Simulation summary

| Formula | Space group | System | Method | Remark | Result | measured |
|---|---|---|---|---|---|---|
| Ge3 S1 Te5 | No. 156 | - | HSE06 | doubtful | near-Fermi-level density of states (DOS, window half-width ≈ 0.2 eV) 0.387 states/eV per atom | - |
| F6 Na1 Rh1 | No. 148 | biaxially strained by -2.4% in the (0001) plane | MS0 | - | near-Fermi-level density of states (DOS, window half-width ≈ 0.2 eV) 0.612 states/eV per atom; spin polarization near the Fermi level -100 %; highest spin moment of any atom 1.197 μB | - |
| Pt1 Rh3 | No. 65 | - | HSE06 | - | near-Fermi-level density of states (DOS, window half-width ≈ 0.2 eV) 1.065 states/eV per atom; mean Fermi speed 5.080 10⁵ m/s | - |
| Ir4NiSi2 | R-3m | +3% biaxial strain in the (0001) plane | r²SCAN | - | near-Fermi-level density of states (DOS, window half-width ≈ 0.2 eV) 0.599 states/eV per atom; E_strained − E_unstrained 35.88 meV atom⁻¹; direction-averaged in-plane stress σ_ip (positive for tension) 13.52 GPa | - |
| A15 Nb3Rh | - | biaxially strained by +1.5% in the (001) plane | HSE12+SOC | - | near-Fermi-level density of states (DOS, window half-width ≈ 0.2 eV) 0.336 states/eV per atom; E_strained − E_unstrained 11.17 meV atom⁻¹; direction-averaged in-plane stress σ_ip (positive for tension) 6.915 GPa | - |
| MgHf3O4 | Pm-3m | on the lattice of MgHf3N4 | r²SCAN | - | near-Fermi-level density of states (DOS, window half-width ≈ 0.2 eV) 0.524 states/eV per atom | - |
| iron monoboride (FeB) | No. 63 | - | PBEsol+SOC | - | near-Fermi-level density of states (DOS, window half-width ≈ 0.2 eV) 0.745 states/eV per atom; highest spin moment of any atom 1.533 μB; largest absolute orbital contribution to an atom's magnetic moment 0.027 μB | FeB (Pnma): ordered moment = 1.1 μB (for Fe, 4 K, magnetisation) |
| Mo4 Ru1 V1 | No. 123 | fixed Nb4VRu cell | HSE12s | - | near-Fermi-level density of states (DOS, window half-width ≈ 0.2 eV) 0.713 states/eV per atom | - |
| Pt2 Se3 Te1 | No. 156 | P = 0.5 GPa | r²SCAN+rVV10 | - | near-Fermi-level density of states (DOS, window half-width ≈ 0.2 eV) 0.266 states/eV per atom | - |
| Ag1 Ca1 Sn3 | No. 107 | fixed BaAgSn3 cell | WC | - | near-Fermi-level density of states (DOS, window half-width ≈ 0.2 eV) 0.365 states/eV per atom | - |
| In4SSeTe4 | Pm | - | LDA | - | near-Fermi-level density of states (DOS, window half-width ≈ 0.2 eV) 0.304 states/eV per atom | - |
| Ca1 Cu2 Sn2 | No. 12 | - | OFR2 | - | near-Fermi-level density of states (DOS, window half-width ≈ 0.2 eV) 0.367 states/eV per atom | - |